Computed values

DFT-PBEsol gives intermetallic Ag₂Ga (P6̄2m) (under an applied pressure of 3 GPa) an a-axis length of 7.565 Å, a c lattice constant of 2.876 Å, a D_calc of 9.977 g/cm3, a ⟨d_NN⟩ of 2.684 Å, a distance from silver to the closest atom in its first coordination shell of 2.641 Å and a longest Ag–neighbour distance in the first coordination sphere of 2.929 Å.
DFT-PBEsol gives B2 TaRu an a-axis length of 3.141 Å, a D_calc of 15.12 g/cm3 and a ⟨d_NN⟩ of 2.720 Å. In the lab, TaRu (Pm-3m) shows a = 3.187 Å (diffraction). In the lab, TaRu (L1_0, P4/mmm) shows a density of 14.83 g/cm³.
DFT-PBEsol gives NbP (P-6m2) (-2.25% biaxial strain in the (10-10) plane, other dimensions held) a lowest optical-branch frequency at the BZ center (negative for an imaginary mode) of 387.0 cm⁻¹.
DFT-PBE gives intermetallic InAlBi₂ (R3m) (remark: doubtful) a density of states N(E) averaged over approximately E_F ± 0.2 eV of 0.042 states/eV per atom.
HSE06@PBE predicts that Ruddlesden-Popper Ba2PbO4 (I4/mmm) has a calculated lowest direct bandgap of 2.844 eV.
PBE+U predicts that Ag3VO3 (I-43m) has a formation energy from the elements of -0.92 eV/atom.
DFT-PBE gives HgGeAsBi (R3m) an a-axis length of 4.343 Å, a c lattice constant of 23.30 Å, a D_calc of 7.293 g/cm3 and a ⟨d_NN⟩ of 2.672 Å.
DFT-r2SCAN predicts that hafnium zirconium oxide (Hf₂ZrO₆) (P3̄m1) (remark: doubtful: it includes the strain energy of another functional's geometry) has a formation energy from the elements of -3.81 eV/atom.
PET-OMat-S (machine-learned potential) gives GeScGaSe₄ (I4̄m2) (remark: without LO-TO splitting) a highest optical phonon frequency at Γ of 244 cm⁻¹.
DFT-r2SCAN predicts that hcp Cu (P6₃/mmc) (remark: without LO-TO splitting) has a highest optical phonon frequency at Γ of 259 cm⁻¹.
DFT-r2SCAN gives WMoSi4 (P2) (+3% biaxial strain in the (001) plane, other dimensions held) (remark: doubtful: it includes the strain energy of another functional's geometry) an E_strained − E_unstrained of 25.13 meV atom⁻¹.
PBE+D3(BJ) gives alpha-SnO ((001)-plane biaxial strain: +3.6%) a mean atomic volume of 18.3 Å3/atom. In the lab, unstrained SnO (P4/nmm) shows a volume of 17.46 Å³/atom (diffraction).
revPBE+D3(BJ) predicts that AgH4InO4 (P2/m) (remark: doubtful) has a hole effective mass m_h* harmonically averaged over directions of 2.930 m_0.
DFT (LDA) predicts that CdIn₂GeO₆ (P6̄m2) (under an applied pressure of 5 GPa) has a density of states N(E) averaged over approximately E_F ± 0.2 eV of 0.089 states/eV per atom.
HSEsol predicts that scandium gallium nitride (ScGaN₂) (R3̄m) has a calculated band gap E_g of 1.89 eV.
rev-vdW-DF2 predicts that CdGe₂I₆ (P3̄m1) has an effective mass of electrons of 0.63 m_0.
SevenNet-0 (machine-learned potential) predicts that hafnium tin oxide (HfSnO₄) (I4₁/a) has a structural energy difference relative to the P4̄m2 form of -26.94 meV atom⁻¹.
DFT-PBEsol predicts that a 2D sheet of Sn₃S₄Se₂ (uniaxial strain of +1.5% in the sheet plane, transverse to the shortest primitive vector, no Poisson relaxation) has an IP of 6.17 eV.
PBE0@PBE gives tetragonal K₂SnBr₆ ((001)-plane biaxial strain: -1.2%) a calculated band gap E_g of 3.35 eV.
DFT-r2SCAN gives Al2TaNbO8 (Pnc2) (-0.75% biaxial strain in the (100) plane) a longest Al–neighbour distance in the first coordination sphere of 1.912 Å and a lattice strain perpendicular to the (100) planes of 0.637 %.
rSCAN predicts that TaMo₂CN₂ (P6̄m2) (remark: doubtful: it includes the strain energy of another functional's geometry) has a formation energy from the elements of -0.72 eV/atom.
DFT-PBE predicts that indium manganese carbide (In₂Mn₅C₃) (R3̄m) has a mean atomic volume of 11.9 Å3/atom.
DFT-PBEsol predicts that a 2D sheet of cadmium iodide (CdI₂) has a calculated band gap E_g of 2.44 eV.
SevenNet-0 (machine-learned potential) predicts that Al₂AsP (P3m1) (remark: without LO-TO splitting) has a highest optical phonon frequency at Γ of 379 cm⁻¹.
DFT-HSE06 predicts that a sheet of WS2 has an electron affinity (EA) of 3.80 eV.
PET-MAD-S 1.6 (machine-learned potential) predicts that indium aluminum telluride (InAlTe₂) (R3̄m) (+2.4% axial strain in the [112̄0] direction) has a mean atomic volume of 28.8 Å3/atom.
DFT-PBEsol predicts that intermetallic FeNi (Pm3̄m) has a mean atomic volume of 11.1 Å3/atom. Measurements on FeNi (P4/mmm) find a volume of 11.49 Å³/atom (diffraction).
DFT-PBE gives Zr5Nb (Pmm2) (remark: doubtful: it includes the strain energy of another functional's geometry) a formation energy from the elements of 0.08 eV/atom.
DFT-PBEsol gives Li3TaNb2O9 (Cm) a hole effective mass m_h* harmonically averaged over directions of 1.627 m_0.
PET-OMat-S (machine-learned potential) gives Si₅GeP₈ (Pm) (remark: without LO-TO splitting) a highest optical phonon frequency at Γ of 529 cm⁻¹.
GFN1-xTB (tight binding) gives fluorite-type CoSi2 (Fm-3m) a Voigt–Reuss–Hill shear modulus of 42.34 GPa, a Young's modulus (Voigt–Reuss–Hill average) of 117.5 GPa, a stiffness matrix element C11 of 215.3 GPa, a stiffness matrix element C12 of 152.8 GPa, a stiffness matrix element C44 of 51.88 GPa and a ν_H of 0.387. Measurements on it find a Young's modulus of 160 GPa, a C11 of 225 GPa (single crystal, 298 K, ultrasonic), a C12 of 138 GPa (single crystal, 298 K, ultrasonic) and a C44 of 84 GPa (single crystal, 298 K, ultrasonic).
HSE06@PBE gives SnPI (Cm) (under +3.38% shear between [010] and [001]) a calculated lowest direct bandgap of 1.081 eV.